Simulation summary

1. Fe2PtPd [I4/mmm]: DFT (PBE) bare c-axis plasma frequency ωp,c 5.744 eV, ρ0λ averaged over transport directions 8.508 10⁻¹⁶ Ω m², product of resistivity and electron mean free path in the ab plane 7.631 10⁻¹⁶ Ω m², bulk resistivity × MFP, c direction 11.04 10⁻¹⁶ Ω m²
2. MoPt2-type VPt2: SCAN (remark: doubtful: it includes the strain energy of another functional's geometry) E_form -0.72 eV per atom; vs measured: formation enthalpy -111.6 kJ/mol (direct synthesis calorimetry at 1473 K)
3. SiGe [Pmma], biaxially strained by +2% in the (010) plane: DFT-LDA wavenumber of the lowest-lying optical phonon at the Brillouin zone centre (negative if imaginary) 105.5 1/cm
4. Cu3Sb2P4 [P-43m]: r2SCAN meta-GGA atomic volume 21.1 A^3/atom
5. Y2Sc2GaN5 [C2/m], same cell size and shape as Y2Sc2InN5: r2SCAN meta-GGA direction-averaged hole mass mh (harmonic mean) 0.475 m_e
6. Ga5AlP5As [Cm], at a pressure of 1 GPa: HSE06@PBE computed band-gap energy 1.21 eV
7. Hf3ZrO8 [I-42m], under uniaxial strain of +3% in the [001] direction: DFT (PBEsol) strain energy Es 8.487 meV atom⁻¹, σ (uniaxial, tension positive) 8.203 GPa
8. ZnSiN2 [P-6m2]: rev-vdW-DF2 atomic volume 12.1 A^3/atom
9. InGaSe2 [P4/mmm]: DFT-LDA E_form -0.40 eV per atom
10. Fe4CoPd5 [P4/mmm]: EAM (force field) wavenumber of the lowest-lying optical phonon at the Brillouin zone centre (negative if imaginary) 51.14 1/cm
11. Ba3Sc2O5F2 [I4/mmm]: SevenNet-0 (machine-learned potential) (remark: without LO-TO splitting) ω_max(Γ) 672 1/cm
12. FeCo2NiB4 [Pm], (100) in-plane biaxial strain of -4.5%, no out-of-plane cell relaxation: revPBE electronic density of states near the Fermi level (within about 0.2 eV) 0.255 states/eV per atom, spin polarisation in the vicinity of the Fermi level -24.49 %, largest on-site spin moment 0.251 Bohr magnetons
13. KY2AgO4 [C2/m]: HSE06@PBE computed band-gap energy 3.64 eV
14. TiSi3O8 [Fmm2]: SCAN computed band-gap energy 4.78 eV
15. TiAlC2 [P4/mmm]: DFT (PBEsol) E_form -0.10 eV per atom
16. Ba2CaTeO6 [I4/m]: HSE06 hybrid DFT computed band-gap energy 4.80 eV
17. NiPO4 [P3121]: r2SCAN meta-GGA computed band-gap energy 0.79 eV
18. 4H-Ge, biaxially strained by +1% in the (0001) plane: r2SCAN meta-GGA strain energy Es 2.638 meV atom⁻¹, mean in-plane stress (negative in compression) 1.740 GPa
19. wurtzite CdSe [P63mc]: Stillinger-Weber (force field) atomic volume 27.7 A^3/atom; vs measured: volume 28.05 Å³/atom (diffraction)
20. NaLuHf2O6 [Pmm2]: DFT-LDA computed band-gap energy 3.04 eV
21. Sn2GeSi [Pmm2], biaxially strained by +1.5% in the (001) plane: DFT (PBEsol) atomic volume 28.0 A^3/atom
22. D022 TaAl3 [I4/mmm]: vdW-DF-C09 electronic density of states near the Fermi level (within about 0.2 eV) 0.155 states/eV per atom, average vF 3.441 10⁵ m/s
23. GaS [R-3m], under uniaxial strain of -3% in the [1-100] direction: PBE+D3(BJ) (remark: without LO-TO splitting) ω_max(Γ) 375 1/cm; vs measured: GaS (3R rhombohedral R-3m): highest zone-centre phonon 362 cm⁻¹ (film, Raman)
24. β-LiAl [Fd-3m], -1% biaxial strain in the (111) plane: DFT (PBEsol) atomic volume 15.5 A^3/atom
25. NiAs-type MoN [P63/mmc]: DFT-LDA electronic density of states near the Fermi level (within about 0.2 eV) 0.459 states/eV per atom, average vF 7.206 10⁵ m/s
26. SnGe3Si2N8 [Pm], (001) in-plane biaxial strain of +1.6%, no out-of-plane cell relaxation: DFT-LDA computed direct gap Eg,dir 2.146 eV
27. ZnTiPt2 [Fm-3m]: r2SCAN meta-GGA E_form -0.82 eV per atom
28. altaite (PbTe), uniaxial [111] strain of +1.5%, laterally clamped: GFN1-xTB (tight binding) strain energy Es 2.499 meV atom⁻¹, σ (uniaxial, tension positive) 1.738 GPa
29. CdCuZnTe3 [Imm2]: DFT (PBE) electronic density of states near the Fermi level (within about 0.2 eV) 0.498 states/eV per atom
30. TiSiGeNbO8 [I-4m2]: DFT (PBEsol) electronic density of states near the Fermi level (within about 0.4 eV) 0.294 states/eV per atom, spin polarisation in the vicinity of the Fermi level 65.60 %, largest on-site spin moment 0.589 Bohr magnetons
31. Li3AsO4 [Pmn21], +1.2% uniaxial strain along [001]: PET-OMAD-S (machine-learned potential) strain energy Es 0.547 meV atom⁻¹, σ (uniaxial, tension positive) 1.349 GPa
32. SnGe4Te5 [Cm], biaxially strained by -1.2% in the (001) plane: DFT (PBE) direction-averaged hole mass mh (harmonic mean) 0.158 m_e, strain energy Es 2.152 meV atom⁻¹, mean in-plane stress (negative in compression) -0.967 GPa